Calculated properties

r2SCAN predicts that HfTa4C5 in I4/m has a mean atomic volume of 11 Å^3/atom.

PBEsol predicts that Fe9Ge (iron germanide) in No. 12 has a mean atomic volume of 11 Å^3/atom.

r2SCAN gives Si6CSn5 in No. 5 a mean atomic volume of 23 Å^3/atom.

SevenNet-0 (machine-learned potential) predicts that SrPdSe2 (strontium palladium selenide) in No. 63 has a mean atomic volume of 26 Å^3/atom.

PET-OMAD-S+D3(BJ) (machine-learned potential) predicts that beta-InSe has a mean atomic volume of 28 Å^3/atom.

r2SCAN predicts that Ti2Pd2GaBi intermetallic in No. 122 has a mean atomic volume of 19 Å^3/atom.

vdW-DF-cx gives Sc3CuZn2CdSi2 in No. 38 a mean atomic volume of 17 Å^3/atom.

HSE06 gives Cd4ZnTe5 (cadmium zinc telluride) in No. 8 a mean atomic volume of 34 Å^3/atom.

SevenNet-l3i5 (machine-learned potential) predicts that V4MoMn5 intermetallic in No. 123 has a mean atomic volume of 12 Å^3/atom.

HSE06 gives MgHg2STe2 in No. 1 a mean atomic volume of 31 Å^3/atom.

rVV10 gives TaMoS2Te2 in Pm a mean atomic volume of 24 Å^3/atom.

PET-MAD-S 1.6 (machine-learned potential) gives Y3Sn2Ge2 (yttrium tin germanide) in No. 63 a mean atomic volume of 25 Å^3/atom.

SevenNet-0 (machine-learned potential) predicts that Y6N5F in C2/m has a mean atomic volume of 15 Å^3/atom.

PBEsol gives MoNi2 intermetallic in No. 191 a mean atomic volume of 12 Å^3/atom.

r2SCAN predicts that TiWMoAl in F-43m has a mean atomic volume of 16 Å^3/atom.

MACE-MPA-0 (machine-learned potential) gives CaNbO3 (calcium niobium oxide) in No. 62 a mean atomic volume of 13 Å^3/atom.

EAM (force field) predicts that delta-Pd2Al3 has a mean atomic volume of 18 Å^3/atom.

PBEsol gives Ba3As2S8 in No. 164 a mean atomic volume of 26 Å^3/atom.

r2SCAN gives Co2PtNi3 in R-3m a mean atomic volume of 12 Å^3/atom.

r2SCAN predicts that PtAu3 in P4/mmm has a mean atomic volume of 17 Å^3/atom.

r2SCAN gives Ta8Nb3 in C2/m a mean atomic volume of 18 Å^3/atom.

HSE06 predicts that Zn2AlNO2 in No. 36 has a mean atomic volume of 11 Å^3/atom.

PBEsol gives MgGeSb2 in No. 122 a mean atomic volume of 31 Å^3/atom.

PBEsol predicts that TaNb3C2 (tantalum niobium carbide) in No. 26 has a mean atomic volume of 14 Å^3/atom.

r2SCAN gives ZnCdN12 in P1 a mean atomic volume of 15 Å^3/atom.

PET-OMAD-S (machine-learned potential) gives Sn2CdPb2SeTe4 in No. 38 a mean atomic volume of 30 Å^3/atom.

SevenNet-0+D3(BJ) (machine-learned potential) predicts that PbHg3Se4 (lead mercury selenide) in No. 31 has a mean atomic volume of 32 Å^3/atom.

SOGGA predicts that HfAg4 intermetallic in No. 139 has a mean atomic volume of 17 Å^3/atom.

SevenNet-0 (machine-learned potential) predicts that Ba3In2As4 (barium indium arsenide) in No. 12 has a mean atomic volume of 32 Å^3/atom.

PBEsol predicts that InAl2Ga2BP6 in No. 8 has a mean atomic volume of 20 Å^3/atom.

HSE06+D3 gives InGaSSe in P3m1 a mean atomic volume of 26 Å^3/atom.

rVV10 predicts that TaOI2 in No. 12 has a mean atomic volume of 27 Å^3/atom. Experimentally, it has a volume of 26.61 Å³/atom (293 K, diffraction).